Computed values

[HSE12] CdI2-type cobalt bromide, atomically thin sheet, 1 layer: total magnetic moment per atom = 1.00 μ_B/atom
[r²SCAN+D3(BJ)] Bi3Sb3Se2Te7 (P3m1, #156), As_Te center (site 3 of 7), 1 in 21: cell parameter a = 4.262 Å, unit-cell parameter c = 30.44 Å, mean dopant–neighbour distance over the 3 closest atoms = 2.798 Å, relative change in volume per atom = -1.790 %
[r2SCAN meta-GGA] NiAl2 (I4/mmm, #139), In_Al center (10-fold site), 1 in 20: substitutional energy = 0.68 eV
[DFT-LDA] Ga3Al3N4As2 (P3m1, #156), neutral V_Ga center (next to 4 N), 36-atom cell, from the pure elements (remark: doubtful: it includes the strain energy of another functional's geometry): formation energy = 0.95 eV
[SevenNet-0 (machine-learned potential)] Ti2CoNi (Amm2, #38): formation energy per atom = -0.43 eV/atom
[DFT-LDA] ScInAl2N4 (P3m1, #156), neutral Li_i center, 32-atom cell, from the pure elements (remark: doubtful: it includes the strain energy of another functional's geometry): formation energy = 0.88 eV
[r2SCAN meta-GGA] Y8SbAs3Te4 (R-3m), neutral Y interstitial, 32-atom cell: DOS near EF (about ±0.4 eV) = 0.454 states/eV per atom
[optPBE-vdW] Fr2NaFeCl6 (Fm-3m, #225): maximum atom-resolved spin moment = 3.855 μB
[r2SCAN meta-GGA] AgZnGa(11-20) surface (P3m1, #156), 8.8 Å film: surface formation energy = 0.74 J m-2
[HSE06 hybrid DFT] monoclinic gadolinia, Eu_Gd center (site 2 of 3), 1 in 12 (remark: doubtful): calculated largest energy gap near the Fermi level = 3.359 eV [lab value: Gd2O3 (C2/m): optical gap 5.1 eV (roughly, at an unstated temperature, by electron energy-loss spectroscopy, on a thinned polycrystal)]
[rev-vdW-DF2] NbW3Mo6(0 1 0) surface (P2_1/m, #11), 8.9 Å film: workfunction = 4.96 eV
[OFR2] Au32Al15Ge (I4/mmm, #139): DOS near EF (about ±0.4 eV) = 0.248 states/eV per atom
[MACE-MPA-0 (machine-learned potential)] Co3Ag2Cu2(11-20) surface (R3m, #160), 5.2 Å film: surface formation energy = 1.28 J m-2
[DFT-LDA] MgZnSn6O8, atomically thin sheet (remark: doubtful): electron affinity (EA) = 2.81 eV
[DFT (PBEsol)] Zr2PtPdAl2 (Amm2, #38): DOS near EF (about ±0.4 eV) = 0.573 states/eV per atom
[r2SCAN meta-GGA] Co2Al5 (P6_3/mmc, #194), Zn_Co center (6-fold site), 1 in 8: DOS near EF (about ±0.4 eV) = 0.306 states/eV per atom
[HISS] CrBr2 (chromium dibromide) (P4_2/mnm, #136), (0 0 1) slab, 5.6 Å film (remark: doubtful: it includes the strain energy of another functional's geometry): surface formation energy = 0.53 J m-2
[r²SCAN+rVV10] Al3N2P (Cm, #8), neutral V_P center (site 2 of 2), 36-atom cell: M_tot per cell = 1 μB, maximum atom-resolved spin moment = 0.100 μB
[DFT-LDA] Ti2Ru3Al (P4/mmm) (remark: doubtful: it includes the strain energy of another functional's geometry): formation energy per atom = -0.74 eV/atom
[DFT (PBEsol)] MgZrAu6 (C2/m, #12), neutral Au_Zr center, 32-atom cell: DOS near EF (about ±0.4 eV) = 0.374 states/eV per atom
[HSE06 hybrid DFT] TaAu5 (Amm2), (010) surface, 4.2 Å film: workfunction = 4.79 eV
[r2SCAN meta-GGA] ScB4(1 0 0) surface (P4/mbm, #127), 10.4 Å film: surface formation energy = 2.55 J m-2
[PBEsol+DMFT] MnAu8Cu2 (C2/m, #12): largest long-lived d-shell local moment in the paramagnetic state = 3.848 μB, maximum equal-time d-shell moment = 3.935 μB
[r2SCAN meta-GGA] Ni7Au2 (P-31m, #162), Pt_Ni center (next to 6 Au and 6 Ni), 1 in 21: substitutional energy = 0.03 eV
[r2SCAN meta-GGA] TaWSi4 (P4/mmm, #123): cell parameter a = 3.236 Å, unit-cell parameter c = 7.980 Å, density ρ = 9.483 g/cm³, mean NN distance = 2.628 Å, minimum distance between any two atoms = 2.606 Å
[optB88-vdW] In3Bi3Te2Se4 (P1) (remark: doubtful: the gap is so narrow that the bands may be inverted): hole effective mass (harmonic mean over directions) = 0.151 mₑ
[HSE06 hybrid DFT] Ta3WMo2(1 1 0) surface (P4/mmm, #123), 6.8 Å film: calculated bandgap energy = 0.00 eV
[r2SCAN meta-GGA] NiZn2O4 (Imma), Cu substituting for Zn (6-fold site), 1 in 8: substitutional energy = 1.56 eV
[DFT (PBEsol)] InGaSSe, Mg_Ga center in a sheet, 1 in 9: M_tot per cell = 1 μB, maximum atom-resolved spin moment = 0.146 μB
[DFT (PBEsol)] Ba2Mg3In4Al (C222, #21), Zn_Mg center (4-fold site), 1 in 9: substitutional energy = 0.15 eV
[HSE06 hybrid DFT] LiZrRhSn(1 1 0) surface (F-43m, #216), 9.0 Å film: electron affinity (EA) = 2.99 eV
[r2SCAN meta-GGA] Nb4V2C3 (P31m), (10-10) surface, 4.6 Å film: surface formation energy = 3.14 J m-2